Simulation summary

compound & symmetry & system & functional & remark & result & experiment \\
\hline
Ag$_2$In$_5$ & - & (001)-cut slab, ~7 Å thick ({210} of the parent cubic lattice), outermost In replaced by Al & DFT-PBEsol & - & density of states within about 0.2 eV of the Fermi energy 0.432 states/eV per atom & - \\
(11$\bar{2}$0)-oriented rhombohedral Hg$_2$AsI surface & R3m & film thickness 9.0 Å & DFT-PBEsol & - & E$_{vac}$ − E$_{CBM}$ 3.9 eV & - \\
hcp Hf & P63/mmc & neutral Hf vacancy, 36-atom cell, from the pure elements & DFT (r2SCAN) & doubtful: it includes the strain energy of another functional's geometry & energy of formation 2.6 eV & Hf (α (hcp), P63/mmc): vacancy formation energy 2.45 eV \\
trigonal Rb$_2$PdC$_2$ & P$\bar{3}$m1 & - & DFT-PBEsol & - & mean atomic volume 26 Å³/atom & volume 26.30 Å³/atom (diffraction) \\
Sc9Al2InN12 & C2/m & - & PET-OMat-S+D3(BJ) (machine-learned potential) & - & bulk modulus B 206 GPa & - \\
orthorhombic SnSO & Pna2$_1$ & - & MACE-MPA-0+D3(BJ) (machine-learned potential) & doubtful: it relaxed to a cell whose proportions differ from the given one's by over 8% & mean atomic volume 16 Å³/atom & - \\
TiTaSi4 & Amm2 & (010) surface, 3.5 Å film & DFT-PBE & - & computed band gap 0.0 eV & - \\
tetragonal SrRuO$_3$ (SRO) & I4/mcm & - & DFT-PBEsol & - & mean atomic volume 12 Å³/atom & SrRuO3 (Pnma): volume 12.08 Å³/atom (diffraction) \\
(001)-oriented rutile hafnium oxide surface & - & film thickness 9.6 Å & vdW-DF-C09 & - & ionisation energy 5.9 eV & - \\
tetragonal BaSrO$_2$ & P4/mmm & - & rigid-ion Morse (force field) & doubtful: the cell and its end members may not have kept one structure & energy of mixing ΔE$_{mix}$ (reference states: BaO and SrO, both in space group Fm$\bar{3}$m) 38.45 meV atom⁻¹ & - \\
1T-chromium ditelluride & P$\bar{3}$m1 & 2D form, 3 monolayers & DFT-PBEsol & - & vacuum work function 5.2 eV & - \\
rhombohedral SnSiGe$_2$ & R3m & neutral Ge monovacancy (next to 3 Si and 1 Sn), 28-atom supercell & DFT-PBEsol & - & density of states within about 0.4 eV of the Fermi energy 0.239 states/eV per atom & - \\